Simulation summary

We ran r2SCAN on In3GaAs3Bi in #123 and found that its mean atomic volume is 24.4 Å3/atom.
We ran PBEsol on YCu2AlCd in #107 (at 5 GPa) and found that its mean atomic volume is 17.4 Å3/atom.
We ran PBEsol on Rb3TcH6 in Fm-3m and found that its mean atomic volume is 17.0 Å3/atom.
We ran HSE06 on niobium gallium carbide MAX phase and found that its mean atomic volume is 14.3 Å3/atom.
When Hg2Ge2SeS in #11 is calculated with PBEsol, the mean atomic volume is 23.7 Å3/atom.
We ran PBEsol on K2RuCl6 in P-3m1 and found that its mean atomic volume is 25.2 Å3/atom.
We ran r2SCAN on Ag4CuIn5 in #156 and found that its mean atomic volume is 20.3 Å3/atom.
We ran PBEsol on Nb2Mo5W5 in #13 (-0.5% equibiaxial strain in (001)) and found that its mean atomic volume is 15.7 Å3/atom.
When CsTlLi2Br4 in #121 is calculated with HSEsol, the mean atomic volume is 32.3 Å3/atom.
We ran SevenNet-l3i5 (machine-learned potential) on Cd2NiO3 in #164 and found that its mean atomic volume is 12.1 Å3/atom.
When SrAg3 in Pmmn is calculated with r2SCAN+SOC, the mean atomic volume is 24.3 Å3/atom.
We ran PBEsol on HfZr2CoNi2Al3 in #38 (-1% equibiaxial strain in (001)) and found that its mean atomic volume is 15.2 Å3/atom.
When TiZrN2 in #12 (uniaxial strain ε = +1.6% along [010]) is calculated with r2SCAN, the mean atomic volume is 10.9 Å3/atom.
When C5H13N3O3 in #2 is calculated with r2SCAN+rVV10, the mean atomic volume is 8.6 Å3/atom. Experiment gives it a volume of 9.02 Å³/atom (120 K, diffraction).
We ran PBEsol on thortveitite-type YPS (at 3 GPa) and found that its mean atomic volume is 12.7 Å3/atom. When Y2Si2O7 (C2/m) at ambient pressure is measured, the volume is 12.92 Å³/atom (280 K, diffraction).
When AuAlTeSe in #99 (at 2 GPa) is calculated with MACE-MPA-0 (machine-learned potential), the mean atomic volume is 22.5 Å3/atom.